{"compound": "B-tantalum pentoxide", "method": "HSEsol", "calculated smallest direct gap [eV]": 4.754, "measured": "Ta2O5 (Amm2): band gap = 4.0 eV (powder, diffuse reflectance)"}
{"compound": "H4 K2 Mg1", "space_group": "I4/mmm", "system": "(001) surface, 20.1 Å film", "method": "GGA-PBEsol", "remark": "doubtful: the cell may not be fully relaxed", "calculated smallest direct gap [eV]": 2.994}
{"compound": "Pt1 S6 Sn1 Ti1", "space_group": "R3", "system": "isolated sheet, 4 layers", "method": "HSEsol", "remark": "doubtful: the cells may differ in a second way, such as a distortion that only some of them made, so their differences needn't come from the stated change", "calculated smallest direct gap [eV]": 1.709}
{"compound": "S3 Se1 Sn1 Ti1", "space_group": "Pm", "method": "mTASK", "calculated smallest direct gap [eV]": 1.164}
{"compound": "Al2 C1 S1", "space_group": "I-42d", "method": "HISS", "calculated smallest direct gap [eV]": 2.979, "hole mass (harmonic mean over directions) [m_e]": 0.510}
{"compound": "Br1 O4 Rb1", "space_group": "Pnma", "system": "(100) surface, 4.7 Å film", "method": "HSE", "calculated smallest direct gap [eV]": 6.234}
{"compound": "Ba1 Sb1 Tl1", "space_group": "P63mc", "system": "(10-10) surface, 12.6 Å film", "method": "GGA-PBEsol", "calculated smallest direct gap [eV]": 0.478}
{"compound": "Cs2TiClBr5", "space_group": "I4mm", "system": "(100) surface, 11.2 Å film", "method": "HSE", "calculated smallest direct gap [eV]": 2.685}